AsInLi in P3̄m1
functional: PBEsol
C44: 26.71 GPa
ν_VRH: 0.240
longitudinal wave velocity of the polycrystalline aggregate: 4.082 km s⁻¹
transverse wave speed c_T in a polycrystalline solid: 2.388 km s⁻¹
θ_D from elastic constants: 279.2 K

Ag₄NiRh in Pmmm
functional: HSE06
remark: doubtful; without LO-TO splitting
highest phonon wavenumber at q = 0 (without LO–TO splitting): 184 cm^-1

Hg2SeTe in P3m1, +1.5% uniaxial strain along [1-100]
functional: PBEsol
E_strain: 0.726 meV atom⁻¹
σ (uniaxial, tension positive): 0.539 GPa

AuCuIn₂Te₄ in I4̄
functional: BEEF-vdW
average volume per atom: 33.8 Å3/atom

NbV₃ in P4/mmm, constrained to the V₃W lattice
functional: PBEsol
ab-plane electron-phonon resistivity at 300 K: 29.82 μΩ·cm
phonon-induced electrical resistivity in the c direction at 300 K: 28.06 μΩ·cm
electron-phonon coupling strength λ: 1.626
electron mean free path at 300 K: 1.504 nm

Nb4Ru in R-3m
functional: HSE06
calculated electronic band gap: 0.00 eV

RbMgSbCl6 in P312, on the lattice of RbMgSbBr6
functional: PBEsol
remark: without LO-TO splitting
highest phonon wavenumber at q = 0 (without LO–TO splitting): 262 cm^-1

Mg4SnSe2Te3 in R3m, +2% biaxial strain in the (0001) plane
functional: r2SCAN
calculated direct gap E_g,dir: 1.368 eV

LiPRhY in F4̄3m
functional: r²SCAN50
calculated electronic band gap: 2.27 eV

hexagonal diamond Si in P6₃/mmc, (112̄0) in-plane biaxial strain of -1%
functional: GW (G0W0 from r²SCAN)
calculated electronic band gap: 0.80 eV
expt.: unstrained Si (4-layer polytype, P63/mmc): band gap 1.2 eV (optical transmission)

AsIn₂Sb in Cm
functional: vdW-DF-cx
average volume per atom: 32.2 Å3/atom

Tl6WO12 in R-3, on the lattice of Sc6WO12
functional: HSE06
calculated direct gap E_g,dir: 2.222 eV

GeSi₆Sn in P4̄2m, (001) in-plane biaxial strain of -2.4%
functional: r2SCAN
frequency of the lowest Γ-point optical mode (negative values denote imaginary frequencies): 87.24 cm^-1

C₂Ti₃ in R3̄m
functional: rev-vdW-DF2
remark: doubtful: it includes the strain energy of another functional's geometry
ΔE_f: -0.84 eV per atom

NbTa₂V in Fm3̄m
functional: HSE06
frequency of the lowest Γ-point optical mode (negative values denote imaginary frequencies): 115.0 cm^-1

Cu₃Pt₂ in R3̄m
functional: PBEsol
B_0: 217 GPa

Ti5Ru in Cmmm
functional: LDA
remark: doubtful: it includes the strain energy of another functional's geometry
ΔE_f: -0.25 eV per atom

Zn4SSe2Te in I-42m
functional: HISS
calculated electronic band gap: 2.83 eV

In4AlPAs4 in Imm2, +2% uniaxial strain along [100]
functional: HSE06
remark: without LO-TO splitting
highest phonon wavenumber at q = 0 (without LO–TO splitting): 351 cm^-1

C₂GaInMn₆ in Fm3̄m, -2% axial strain in the [001] direction
functional: PET-OMat-S (machine-learned potential)
E_strain: 3.223 meV atom⁻¹
σ (uniaxial, tension positive): -4.764 GPa

HfSi₂Ta₂Zr in Cm
functional: PBEsol
longitudinal wave velocity of the polycrystalline aggregate: 5.528 km s⁻¹
transverse wave speed c_T in a polycrystalline solid: 3.291 km s⁻¹
θ_D from elastic constants: 421.7 K

Hf₂Na₂O₅ in C2/m, +1.5% axial strain in the [100] direction
functional: r²SCAN+D3(BJ)
average high-frequency dielectric constant: 2.875
polarization-averaged long-wavelength refractive index: 1.696

AlFeGa in Fdd2
functional: LDA
ω_max(Γ) of the simulation cell: 427.8 cm^-1
ΔH_mix relative to FeAl₂ (Fddd) and FeGa₂ (Fddd): -14.16 meV atom⁻¹

In₂S₂Se in Cc
functional: r²SCAN+SOC
ΔE_f: -0.72 eV per atom